{"compound": "caesium tellurite (Cs2TeO3)", "space_group": "P321, #150", "method": "r2SCAN meta-GGA", "V/N [Å³/atom]": 26.6}
{"compound": "Hf2AlN MAX phase", "method": "DFT (PBEsol)", "V/N [Å³/atom]": 15.4}
{"compound": "SbO(PO4)", "space_group": "P212121, #19", "method": "r2SCAN meta-GGA", "V/N [Å³/atom]": 13.3, "measured": "SbO(PO4) (C2/c): volume 12.35 Å³/atom (diffraction)"}
{"compound": "OsGe", "space_group": "P213, #198", "method": "r2SCAN meta-GGA", "V/N [Å³/atom]": 14.8}
{"compound": "TiSn2O4", "space_group": "P42/mbc, #135", "method": "r2SCAN+U", "V/N [Å³/atom]": 15.4}
{"compound": "SrSi4O9", "space_group": "P321", "method": "r2SCAN meta-GGA", "V/N [Å³/atom]": 11.3}
{"compound": "Zr3O3N2", "space_group": "Cmcm", "method": "HSE06+D3", "V/N [Å³/atom]": 14.0}
{"compound": "CsGdCoO3", "space_group": "Cmcm", "method": "r2SCAN+U", "V/N [Å³/atom]": 18.6}